## LiNbO3-type LiTaO3
optB86b-vdW results
enthalpy of formation: -2.87 eV atom⁻¹
lab value: formation enthalpy = -2.9418 eV/atom (hexagonal, 298 K)

## orthoferrite YbFeO3 (space group Pnma)
revPBE results
atomic volume: 11.4 Å3/atom
lab value: volume = 11.01 Å³/atom (diffraction)

## Tl2TeI6 (space group P21/c)
rev-vdW-DF2 results
lattice parameter a: 7.726 Å
unit-cell edge length b: 8.283 Å
cell parameter along the c axis: 13.625 Å
∠(a, c): 123.77 deg
lab value: a = 7.765, b = 8.174, c = 13.756 Å (X-ray powder diffraction, on the paper's own axes)

## ThSi2-type BaGe2
vdW-DF2 results
lattice parameter a: 4.971 Å
cell parameter along the c axis: 15.492 Å
lab value: a = 4.755, c = 14.731 Å (diffraction)

## V4O7 (space group P-1)
r2SCAN+U results
atomic volume: 10.2 Å3/atom
lab value: volume = 9.82 Å³/atom (diffraction)

## hcp CrH
RPBE results
enthalpy of formation: 0.07 eV atom⁻¹
lab value: formation enthalpy = -6 kJ/mol, or -0.031 eV/atom (298 to 423 K)

## tetragonal CsAuCl3 perovskite (space group I4/mmm)
optB86b-vdW results
atomic volume: 29.5 Å3/atom
lab value: volume = 30.49 Å³/atom (diffraction)

## NiTa2O6 (space group P42/mnm)
revPBE results
spin magnetic moment of Ni: 1.57 μ_B
lab value: ordered moment = 1.6 μB (for Ni, 1.5 K, neutron powder diffraction)

## Fe2CoGa (space group F-43m)
DFT (PBE) results
spin magnetic moment of Fe: 2.57 μ_B
spin magnetic moment of Co: 1.16 μ_B

## CdSiP2 chalcopyrite
hybrid DFT (HSE06) results
calculated Eg: 2.02 eV
lab value: band gap = 2.2 eV (chalcopyrite, 298 K)

## ZrSiS (space group P4/nmm)
revTPSS results
enthalpy of formation: -1.35 eV atom⁻¹

## BiVO2(SeO3)2 (space group P21/c)
PBE0 results
lattice parameter a: 6.957 Å
unit-cell edge length b: 7.189 Å
cell parameter along the c axis: 27.596 Å
∠(a, c): 89.08 deg

## rock-salt SrTe
DFT (PBEsol) results
incompressibility: 36 GPa
lab value: bulk modulus = 39.5 GPa (powder)

## Pb2VO2(SeO3)2Cl (space group P21)
hybrid DFT (HSE06) results
enthalpy of formation: -1.33 eV atom⁻¹

## body-centered cubic V
MS2 results
lattice parameter a: 2.977 Å
lab value: a = 3.04 Å (bcc)

## SmCrO3 (space group Pnma)
BEEF-vdW results
remark: in its own antiferromagnetic order; 4f moments left out
net magnetization: 0.00 μB/atom